Calculated properties

beta-lutetium borate by r²SCAN, of the electrons alone, at long wavelengths → birefringence magnitude 0.080, n 1.806
MgFeF$_4$ in Cmmm, No. 65, temperature: 300 by HSE06 → 4ph share of the total scattering rate of heat-carrying phonons at 300 K (HSE06 phonon BTE) 11.1 %, κ-weighted median phonon MFP (HSE06, BTE, 300 K) 11.9 nm
Ca$_2$Ti$_3$O$_8$ in C2/m, No. 12 by r²SCAN → lattice contribution to the thermal conductivity along a at 300 K (Boltzmann transport, r2SCAN functional) 2.93 W/mK, lattice thermal conductivity along the b axis at 300 K (BTE, r2SCAN) 3.11 W/mK, lattice thermal conductivity along the c axis at 300 K (BTE, r2SCAN) 3.66 W/mK, κ-weighted median phonon MFP (r2SCAN, BTE, 300 K) 22.4 nm, lattice contribution to the thermal conductivity at 300 K (directional average, single isotope per element, r2SCAN + BTE) 3.19 W/mK, four-phonon contribution to the total scattering rate of heat-carrying phonons at 300 K (BTE, r2SCAN) 18.7 %
V$_3$Ru$_5$CuGe in Cm, No. 8 by r²SCAN → bulk elastic modulus 263 GPa
D022 TaPd$_3$ by r²SCAN → atomic volume 15.2 Å³/atom [lab value: volume 15.01 Å³/atom (diffraction)]
calcite-type chromium borate by r²SCAN+U → calculated bandgap energy 2.71 eV
γ′-tetrairon nitride in Pm$\bar{3}$m, No. 221 by r²SCAN → bulk elastic modulus 203 GPa [lab value: bulk modulus 144.4 GPa (cubic, powder, 300 K, synchrotron XRD in diamond anvil cell)]
GeSiSe$_3$ in C2/m, No. 12 by r²SCAN+rVV10 → elastic shear modulus 16 GPa, elastic modulus (E) 40 GPa
Zr2B2N in P-6m2 by r²SCAN → r2SCAN electron-phonon resistivity at 300 K in the lowest-resistivity direction 22.29 μΩ cm, ratio of the largest to the smallest principal resistivity calculated with r2SCAN 1.30, phonon-limited electrical resistivity at 77 K from the Ziman formula 1.84 μΩ cm, r2SCAN relative temperature coefficient of the electron-phonon resistivity, d(ln ρ)/dT, at 300 K 0.461 % per K, τ$_{Drude}$ (300 K, r2SCAN) 14.2 fs, intraband plasma energy at the r2SCAN level 3.62 eV
ThOs2 in Fd-3m by r²SCAN, from the Fermi surface → direction-averaged plasma frequency 2.69 eV
VB in I41/amd by r²SCAN → ρ 5.72 g/cm³, energy relative to the most stable decomposition products 11 meV atom⁻¹, atomisation energy per atom 6.34 eV/atom, DOS at E$_F$ 0.32 per eV per atom [lab value: VB (Cmcm): density 5.6 g/cm³ (specific gravity)]
Ti$_2$Ni$_2$GeSi in P$\bar{4}$m2, No. 115, temperature: 300 by r²SCAN → lattice thermal conductivity along the c axis at 300 K (BTE, r2SCAN) 24.13 W/mK, lattice thermal conductivity enhancement on isotopic purification at 300 K (r2SCAN) 12.0 %
LuCuO$_2$ in P6$_3$/mmc, No. 194 by r²SCAN → elastic shear modulus 40 GPa, elastic modulus (E) 108 GPa
V$_4$CrRu in Cmmm, No. 65 by r²SCAN → bulk elastic modulus 239 GPa
YAlB$_4$(201) surface in Cmmm, No. 65 by r²SCAN → γ$_{surf}$ 2.07 J/m^2
SrCu$_2$Si in R$\bar{3}$m, No. 166 by r²SCAN → bulk elastic modulus 70 GPa